Simulation summary

Y2H5 in P4/mmm
functional: DFT-r2SCAN
net spin moment: 0.0 μ_B/atom

Ni2Si5P7 in Imm2
functional: a learned potential, at 300 K with vibrations, on a structure that the potential relaxed and DFT didn't
finite-temperature volume V at room temperature (MLIP, vibrations included): 17.29 Å³/atom

ZnMoO4 in P2/c
functional: r2SCAN+rVV10
mass density: 5.79 g/cm3
E_hull (compound itself excluded from the hull): -60 meV atom⁻¹
atomization energy per atom: 5.21 eV/atom
experimental value: ZnMoO4 (P-1): density = 4.34 g/cm³

RbZn2AsTe in P4/mmm
functional: HSE06 with spin-orbit coupling
HSE06 VBM valley splitting: 0.000 meV

(NO)(PF6) in R3
functional: an optimally tuned hybrid (PBE-based)
calculated Eg^dir − Eg (optimally tuned hybrid): 0.03 eV
tuned fraction of short-range exact exchange: 49.0 %
Wannier function spread (tuning orbital): 2.32 Å²

PdAs2 in Pnnm
functional: DFT-r2SCAN
volume per atom: 19 Å³/atom
experimental value: PdAs2 (Pa-3): volume = 17.87 Å³/atom (diffraction)

Y5Ru2Ge in I4/mcm
functional: DFT-r2SCAN
net spin moment: 0.0 μ_B/atom

K2AgPBr6 in R-3
functional: r2SCAN+rVV10
net spin moment: 0.0 μ_B/atom

ScRh4Ir in C2/m
functional: DFT-r2SCAN
atomization energy per atom: 5.93 eV/atom
D(EF): 0.879 per eV per atom

ordered TlI0.75Br0.25 in Im-3m
functional: DFT-HSE06
calculated Eg: 2.2 eV

wurtzite ZnO
functional: r2SCAN+rVV10
volume per atom: 12 Å³/atom
experimental value: volume = 11.90 Å³/atom (293 K, diffraction)

MnIrAl2 in I4/mmm
functional: DFT-r2SCAN
maximum atomic magnetic moment μ_max: 3.33 μB
saturation magnetization: 0.00 T
absolute DOS spin polarization at EF: 0.0 %
E(lowest non-FM order) − E(FM): -215 meV per magnetic atom

GaAl(BO3)2 in R-3, gap: G0W0
functional: the Bethe-Salpeter equation (on r2SCAN's bands, from G0W0's gap)
calculated lowest dipole-allowed excitonic transition energy (using the G_0W_0 gap): 7.56 eV

Li2Ti(BO3)2 in R-3
functional: DFT-HSE06
calculated Eg: 4.9 eV

CsBr3Cl2 in P6_3/mmc
functional: r2SCAN+rVV10
volume per atom: 35 Å³/atom

ZrNBr in R-3m
functional: r2SCAN+D4
mass density: 5.41 g/cm3
E_hull (compound itself excluded from the hull): -181 meV atom⁻¹

LiTiIr2 in Fm-3m
functional: DFT-r2SCAN
net spin moment: 0.0 μ_B/atom

Na13Ac3C2P2 in P4/mmm
functional: DFT-r2SCAN
formation energy from the elements: -0.3 eV/atom

KTh2N3 in Immm
functional: DFT-PBEsol
remark: without LO-TO splitting
highest optical phonon frequency at Γ: 504 cm^-1

inverse spinel MgIn2O4 in Imma
functional: DFT-HSE06
calculated Eg: 3.0 eV

Tl2PbSb in P4/nmm
functional: DFT-PBEsol
fully quasi-harmonic average linear thermal expansivity at room temperature using the PBEsol functional: 34.0 ×10⁻⁶ K⁻¹
PBEsol share of the thermal expansion from γ > 0 modes offset by γ < 0 modes at room temperature: 0.0 %

Cu5WPS8 in P-4m2
functional: DFT-r2SCAN
mass density: 4.61 g/cm3
E_hull (compound itself excluded from the hull): 10 meV atom⁻¹
atomization energy per atom: 4.08 eV/atom

Mg3Ag2Sn3 in Imm2
functional: r2SCAN, from the optical spectrum
plasma frequency ωp of the free electrons: 5.75 eV

AuSi3P3 in R3m
functional: r2SCAN+rVV10
mass density: 4.44 g/cm3
E_hull (compound itself excluded from the hull): 64 meV atom⁻¹
atomization energy per atom: 4.25 eV/atom

YRu2 in P63/mmc
functional: DFT-PBE
mass density: 9.01 g/cm3
E_hull (compound itself excluded from the hull): -127 meV atom⁻¹
atomization energy per atom: 6.20 eV/atom
D(EF): 1.15 per eV per atom

Na3TmHg2Pb2 in P4/mmm
functional: DFT-PBEsol
volume per atom: 26 Å³/atom

Tl2PdCl4 in P4/mmm
functional: r2SCAN+rVV10
net spin moment: 0.0 μ_B/atom

Ta2SiTe2 in R3m
functional: r2SCAN+rVV10
net spin moment: 0.0 μ_B/atom

CsNa2Sb in Fm-3m
functional: DFT-HSE06
calculated min. direct gap: 1.47 eV

NaSbO3 in Pnna, temperature: 300
functional: Boltzmann equation in PET-MAD, on a structure that the potential relaxed and DFT didn't
wave-like tunneling fraction of κL at room temperature from the Boltzmann transport equation with a machine learning potential: 9 %
Γ_4ph/Γ_total of heat-carrying modes (300 K, BTE, ML potential): 10 %
cutoff MFP giving half of the total lattice thermal conductivity at room temperature by the BTE with a machine-learned force field: 23.5 nm

Sc2OsIn in Fm-3m
functional: DFT (LDA)
mass density: 9.21 g/cm3
D(EF): 0.54 per eV per atom

CaYRh4 in F-43m
functional: DFT-PBE
formation energy from the elements: -0.6 eV/atom